Calculated properties

- Co2 Pd1 Pt1 (P4/mmm, no. 123), +1% uniaxial strain along [001], other dimensions held: HSE06 hybrid DFT calculated bandgap energy 0.00 eV
- Ca2 Mg1 S3 (P-3m1, no. 164): MN15-L calculated bandgap energy 3.13 eV
- Cu1 O1 Sc1 Te1 (R-3m, no. 166): TASK calculated bandgap energy 0.50 eV
- Ga2TeSe (P-6m2): r2SCAN+D3(BJ) calculated bandgap energy 0.60 eV; vs expt.: GaTe0.5Se0.5 (alloy, monoclinic, C2/m): band gap 1.8 eV (nanostructure, photoluminescence)
- Na4 P2 Zn1 (R-3m, no. 166), on the lattice of Na4ZnAs2: r2SCAN meta-GGA calculated bandgap energy 1.20 eV
- H6 Mo1 Zn1 (R-3m, no. 166): N12 calculated bandgap energy 0.32 eV
- As1 Bi1 Ga2 (I-42d, no. 122): HSE06 hybrid DFT calculated bandgap energy 0.00 eV
- β-acetonitrile (C₂H₃N), at 6 GPa: GW (G0W0 from HSE06) calculated bandgap energy 9.54 eV